Co3Ag3Cu3InPd2 (No. 156)
functional: PBEsol
volume: 15 Å³ per atom

vulcanite (CuTe) (Pmmn), sheet, 4 layers
functional: revPBE+D3(BJ)
work function: 4.3 eV

MgSnCS(11-20) (No. 160), t_film = 5.7 Å
functional: PBE+D3
ionization energy: 3.5 eV

InAl2PAs2(010) (No. 8), t_film = 8.1 Å
functional: HSE06@PBE
ionization energy: 5.7 eV

In5P3Bi2 (No. 119), Si dopant on an In site (site 3 of 3), Si doping level: 10%
functional: rVV10
density of states within about 0.4 eV of the Fermi level: 0.148 states/eV per atom

rhombohedral bismuth(III) telluride, atomically thin sheet, 1-layer-thick film
functional: PBEsol
electron affinity: 4.5 eV
expt.: Bi2Te3 (R-3m): electron affinity = 5.2 eV

germanium carbide (GeC) (No. 44)
functional: vdW-DF-cx
remark: doubtful: it includes the strain energy of another functional's geometry
formation energy: 0.8 eV per atom

HfTi2N3(110) (No. 139), t_film = 6.5 Å
functional: WC
density of states within about 0.2 eV of the Fermi level: 0.357 states/eV per atom

jadeite (NaAlSi2O6) (C2/c)
functional: PBEsol
lattice constant a: 9.468 Å
lattice constant b: 8.590 Å
lattice constant c: 5.244 Å
density: 3.302 g/cm³
mean distance to the nearest neighbour: 1.722 Å
β of the conventional cell: 107.6 °
expt.: a = 9.428, b = 8.565, c = 5.226 Å (single crystal, single-crystal X-ray diffraction, on the paper's own axes), density = 3.34 g/cm³ (jadeite, natural jade)

Ti2Ga (No. 194), neutral missing Ti atom (11-fold site), in the titanium-rich limit, using a cell of 36 atoms
functional: PBEsol
formation energy: 2.0 eV

Ga3N2As(100) (No. 44), t_film = 5.1 Å
functional: LDA
remark: doubtful: it includes the strain energy of another functional's geometry
surface energy: 1.2 J/m²

ZrCuSi2 (No. 129), neutral B interstitial, biaxially strained by -1% in the (001) plane (ordered-cell indices), supercell of 32 atoms
functional: PBE
density of states within about 0.4 eV of the Fermi level: 0.248 states/eV per atom

Si2CGe (No. 115), neutral antisite Si on the Ge sublattice, biaxially strained by -1% in the (001) plane (ordered-cell indices), supercell of 32 atoms
functional: r2SCAN+rVV10
density of states within about 0.4 eV of the Fermi level: 0.153 states/eV per atom

TaZrN(100) (No. 129), t_film = 7.7 Å
functional: PET-OMAD-S (machine-learned potential)
surface energy: 2.3 J/m²

tetragonal hafnia(100), t_film = 5.4 Å
functional: PBE
electron affinity: 2.2 eV
expt.: HfO2 (phase not stated): electron affinity = 2.5 eV

YTaO4 (P21), (100) surface, 10.3 Å film
functional: PBE
mean distance to the nearest neighbour: 2.006 Å
distance between the film's outermost nuclei: 9.644 Å
shortest distance between two atoms: 1.844 Å